HISS predicts that Y2Si3Ge3 (C2/m) (2 + 2 superlattice) has a cell volume per atom of 19.5 Å³/atom.

DFT-PBEsol predicts that BiInP<sub>2</sub> (R3m) has a cell volume per atom of 22.2 Å³/atom.

PET-MAD-S 1.6 (machine-learned potential) gives stannic oxide (P4<sub>2</sub>/nmc) a cell volume per atom of 11.4 Å³/atom. Experiment gives SnO2 (P42/mnm) a volume of 11.92 Å³/atom (diffraction).

PET-OMAD-S (machine-learned potential) gives Al<sub>4</sub>CuIr (Pmmn) (2 + 2 superlattice) a cell volume per atom of 16.3 Å³/atom.